Computed values

- hexagonal MnRu5 (P-62m, no. 189): r2SCAN + SOC orbital moments (spins along c, Mn) 0.032 μB
- tetragonal CZGSe (I-4, no. 82): GW (G₀W₀@r2SCAN) calculated least direct gap 0.91 eV, calculated band gap with spin-orbit coupling 0.88 eV, calculated least direct gap with spin-orbit coupling 0.88 eV; vs experimental value: band gap 1.38 eV (powder, diffuse reflectance)
- monoclinic NbV3O8 (Cm, no. 8): r2SCAN+U vibrational entropy (50 K) 7 J/(mol K)
- hexagonal Nb2Fe3Pt (P6_3/mmc, no. 194): DFT (r2SCAN) field gradient Vzz (Pt) 4.15 ×10²¹ V/m², field gradient's asymmetry (Pt) 0.00
- orthorhombic Ba3Sr2Ag3 (Cmcm, no. 63): DFT (r2SCAN) field gradient Vzz (Sr) 3.03 ×10²¹ V/m², field gradient's asymmetry (Sr) 0.31, quadrupole coupling size (Sr) 22.4 MHz, highest NQR line (Sr) 3.70 MHz
- FeCo14Ga (Cmmm): r2SCAN + SOC magnetic anisotropy constant 0.087 MJ/m³, magnetic anisotropy energy 0.0065 meV per magnetic atom, magnetic anisotropy field 0.12 T, bound on the energy product 164 kJ/m³
- orthorhombic thorium(IV) selenide (Pnma, no. 62): GW (G₀W₀@r2SCAN) calculated least direct gap 1.41 eV, calculated band gap with spin-orbit coupling 1.25 eV, calculated least direct gap with spin-orbit coupling 1.25 eV
- monoclinic TiSnF6 (C2/c, no. 15), n-type conduction: r2SCAN + SOC (remark: The electrons are so heavy that they may hop rather than move in bands, which the calculation assumes) highest power factor over relaxation time (900 K) 3.5 ×10¹⁰ W/(m K² s)
- trigonal BaRuIrO6 (P312, no. 149): DFT (r2SCAN) rms displacement along one axis at 298 K (Ba) 0.100 Å, rms displacement along one axis at 298 K (Ru) 0.075 Å, rms displacement along one axis at 298 K (Ir) 0.074 Å, rms displacement along one axis at 298 K (O) 0.100 Å
- hexagonal Si3N4(0001)/hexagonal ZnS(0001)A [4H polytype] heterointerface: r2SCAN+rVV10 with HSE06 band edges (remark: this method missed its lab check) valence offset (film less substrate) 1.03 eV
- tetragonal BaIrZnIn2 (P4/mmm, no. 123): DFT (r2SCAN) quadrupole coupling size (Ir) 77.6 MHz, highest NQR line (Ir) 38.8 MHz
- CuInTe2 (I-42d), interstitial H: hybrid DFT (HSE06) transition level above valence band (+1/-1) 0.54 eV, transition level below conduction band (+1/-1) 0.48 eV
- rhombohedral LaAuAl4Ge2 (R-3m, no. 166): DFT (r2SCAN) quadrupole coupling size (Au) 77.5 MHz, highest NQR line (Au) 38.7 MHz
- tetragonal MnFe3 (I4/mmm, no. 139): r2SCAN + SOC orbital moments (spins along c, Mn) 0.005 μB, orbital moments (spins along a, Mn) 0.007 μB
- tetragonal PdAuZn5 (P4/mmm, no. 123): DFT (r2SCAN) quadrupole coupling size (Au) 255 MHz, highest NQR line (Au) 128 MHz
- YRuIr2B (P4/mmm): DFT (r2SCAN) quadrupole coupling size (B) 0.103 MHz, highest NQR line (B) 0.052 MHz
- chalcopyrite copper aluminium diselenide (I-42d, no. 122), neutral Al vacancy (VAl), Al-rich: DFT (r2SCAN) (remark: ends as Cu on Al's site beside a vacancy of Cu) defect formation energy 2.74 eV
- hexagonal Mg2Ti3O8 (P6_3mc, no. 186), O self-interstitial (O_i), in the growth that favours it most: r2SCAN with HSE06 band edges (remark: further charges may be stable) formation energy with Fermi level at valence band top (charge +4) -2.83 eV, formation energy with Fermi level at valence band top (charge +3) -1.65 eV, formation energy with Fermi level at valence band top (charge +2) -0.24 eV, formation energy with Fermi level at valence band top (charge +1) 0.97 eV
- tetragonal La2MgIr3As4 (P-4m2, no. 115): DFT (r2SCAN) universal anisotropy index 0.09
- tetragonal Zr4PtSi (P4/mcc, no. 124): DFT (r2SCAN) calculated band gap 0.00 eV
- a-Fe73Ni7B20: DFT (r2SCAN) (remark: a learned potential made the glass) Young's modulus 149.162 GPa
- NbS4I (C2/c): r2SCAN+rVV10 field gradient Vzz (Nb) 3.21 ×10²¹ V/m², field gradient's asymmetry (Nb) 0.64, quadrupole coupling size (Nb) 24.8 MHz, highest NQR line (Nb) 4.00 MHz, field gradient Vzz (I) 89.0 ×10²¹ V/m², field gradient's asymmetry (I) 0.19
- orthorhombic BaSr3Pt (Cmc2_1, no. 36): r2SCAN+rVV10 field gradient Vzz (Pt) 11.0 ×10²¹ V/m², field gradient's asymmetry (Pt) 0.26
- tetragonal MgAl2GeN4 (I-42m, no. 121): DFT (r2SCAN) (remark: signs depend on the cell's orientation) Pockels coefficient (r63) -0.48 pm/V, Pockels coefficient (r41) -0.34 pm/V
- tetragonal Y2Sc2Sn2N (I4/mmm, no. 139): DFT (r2SCAN) spin wave stiffness 1500 meV Å², exchange stiffness 3.7 pJ/m
- tetragonal MnCoRh6 (P4/mmm, no. 123): r2SCAN + SOC magnetic anisotropy constant -0.66 MJ/m³, magnetic anisotropy energy -0.22 meV per magnetic atom
- tetragonal FeCo5Ni2 (I4/mmm, no. 139): r2SCAN + SOC magnetic anisotropy constant -0.57 MJ/m³, magnetic anisotropy energy -0.039 meV per magnetic atom
- orthorhombic Rh6AuGa5 (Cmmm, no. 65), 197Au Mössbauer spectroscopy: DFT (r2SCAN) quadrupole splitting (Au) -0.15 mm/s
- tetragonal Y4Pd2O (I4/mmm, no. 139): DFT (r2SCAN) energy above hull 95 meV/atom, cohesive energy 5.29 eV/atom, states at Fermi level 0.47 per eV per atom, unenhanced Sommerfeld coefficient 7.84 mJ/(mol K²), density 6.27 g/cm³
- tetragonal Y2CrAgC (P4/mmm, no. 123): r2SCAN + SOC orbital moments (spins along c, Y) -0.003 μB, orbital moments (spins along c, Cr) -0.020 μB, orbital moments (spins along c, Ag) -0.011 μB, orbital moments (spins along a, Y) 0.004 μB, orbital moments (spins along a, Ag) -0.007 μB
- cubic Ba8SbP4 (F-43m, no. 216): r2SCAN+rVV10 nearest neighbours (Ba–P) 3.16 Å, nearest neighbours (Ba–Sb) 3.31 Å
- F-43m BeS(110) on Pn-3m SiC2N4(110): r2SCAN+rVV10 shortest distance across 3.36 Å